DFT results

Calculations on GeSn4S7Se3 (P3m1) with GW (G₀W₀@HSE06) yield a calculated minimum direct band gap of 1.627 eV. With Stillinger-Weber (force field), we obtain for CdHg3Zn3Se7 (R3m) a bulk modulus B0 of 58 GPa. With DFT-PBEsol, we obtain for AlAs3Ga3Sb (R3m, no. 160) ((0001) biaxial strain, ε = +1.2%) an average volume per atom of 24.7 A^3/atom. Calculations on InPtU (P-62m, no. 189) with BLYP+SOC yield an electronic density of states near the Fermi level (within about 0.2 eV) of 1.651 states/eV per atom, a largest local spin magnetic moment μ_spin of 1.784 Bohr magnetons and a maximum absolute local orbital moment of 2.282 Bohr magnetons. With optB86b-vdW, we obtain for Ga2Mo3Ru3 (R3m, no. 160) (under biaxial strain of +3% in the (0001) plane, other dimensions fixed) an electronic density of states near the Fermi level (within about 0.2 eV) of 0.490 states/eV per atom. With DFT-r2SCAN, we obtain for V2IrRh (Cmmm) (+3.6% shear strain between [100] and [001]) a ⟨dNN⟩ of 2.467 Å, a d_min(Ir–first shell) of 2.598 Å and a first-shell Ir bond distance (max.) of 2.915 Å. Calculations on O12Sc6Te (R-3, no. 148) (at a pressure of 4 GPa) with CHGNet 0.3.0 (machine-learned potential) yield an average volume per atom of 11.4 A^3/atom. With MACE-MPA-0 (machine-learned potential), we obtain for ordered NiSi0.25Ge0.75 (Pm, no. 6) ((010) biaxial strain, ε = +3%) a strain-induced change in total energy of 8.190 meV/atom and a direction-averaged in-plane stress σip (positive for tension) of 3.291 GPa. Calculations on GeTeU (I4/mmm, no. 139) with DFT-PBEsol yield an electronic density of states near the Fermi level (within about 0.2 eV) of 2.214 states/eV per atom, a spin polarization P close to the Fermi level of 78.39 % and a largest local spin magnetic moment μ_spin of 1.709 Bohr magnetons. As measured, it has an ordered moment of 1.5 μB (for U, 4 K, neutron powder diffraction). Calculations on C4H12F4O2Se2Sn2 (P-1) (+2.4% uniaxial strain along [100], other dimensions held) with HSE06+D3 (remark: doubtful: the cell may not be fully relaxed) yield a directional harmonic mean hole mass ⟨1/mh*⟩⁻¹ of 2.380 m₀, a strain-induced change in total energy of -0.118 meV/atom and a stress along the uniaxial loading direction (positive for tension) of 0.350 GPa. With MACE-MPA-0 (machine-learned potential), we obtain for Al5In2N2P5 (R3m, no. 160) an E_f of -0.43 eV per atom. With MACE-MPA-0 (machine-learned potential), we obtain for Au6InO8 (Fm-3m, no. 225) (remark: without LO-TO splitting) an ω_max(Γ) of 482 cm⁻¹. With PET-OMAD-S (machine-learned potential), we obtain for Cu2Al3 (P-3m1) (+2.4% uniaxial strain along [1-100], other dimensions held) a strain-induced change in total energy of 4.024 meV/atom and a stress along the uniaxial loading direction (positive for tension) of 3.568 GPa. Calculations on NiSi3V (Cmmm, no. 65) with DFT-PBEsol yield an E_f of -0.18 eV per atom. Calculations on BaCuP2Sr (Cmc2_1, no. 36) ((001) biaxial strain, ε = +2%) with DFT-PBEsol yield an electronic density of states near the Fermi level (within about 0.2 eV) of 0.627 states/eV per atom, a strain-induced change in total energy of 4.925 meV/atom and a direction-averaged in-plane stress σip (positive for tension) of 1.505 GPa. With DFT-r2SCAN, we obtain for Cd2Se3Te2Zn3 (Cm, no. 8) (fixed Mg2Zn3Se3Te2 cell) a conduction-band effective mass of 0.11 m₀. With DFT-PBEsol, we obtain for NiPdTi2 (Pm, no. 6) an average volume per atom of 14.1 A^3/atom. Calculations on Br6GeK2 (I4/m, no. 87) (fixed K2GeCl6 cell) with SevenNet-l3i5 (machine-learned potential) yield a GH of 6.13 GPa, a polycrystalline Young's modulus (Hill) of 17.24 GPa, an elastic tensor component C11 of 43.39 GPa, an elastic tensor component C12 of 17.06 GPa, an elastic tensor component C13 of 29.37 GPa and an elastic tensor component C33 of 36.73 GPa. Calculations on HfN2OTi (I4mm, no. 107) with DFT-HSE06 yield a bulk modulus B0 of 177 GPa. Calculations on Ca3F2Sn (Cmcm, no. 63) (at a pressure of 1.5 GPa) with DFT-r2SCAN (remark: doubtful) yield a conduction-band effective mass of 0.69 m₀. Calculations on NiSe4W (P2/c, no. 13) (+1.5% axial strain along [100] at fixed cross-section) with DFT-r2SCAN yield a ⟨dNN⟩ of 2.433 Å, a d_min(Ni–first shell) of 2.414 Å and a first-shell Ni bond distance (max.) of 2.456 Å. Calculations on Hf2Fe2Ir2AlGa (P-4m2) with DFT-PBEsol yield an E_f of -0.70 eV per atom. Calculations on MgMnSn (P4/nmm, no. 129) (spin-restricted) with DFT-r2SCAN yield an electronic density of states near the Fermi level (within about 0.4 eV) of 1.141 states/eV per atom. With vdW-DF, we obtain for AgLi2RbTe2 (P4mm, no. 99) (remark: without LO-TO splitting) an ω_max(Γ) of 382 cm⁻¹.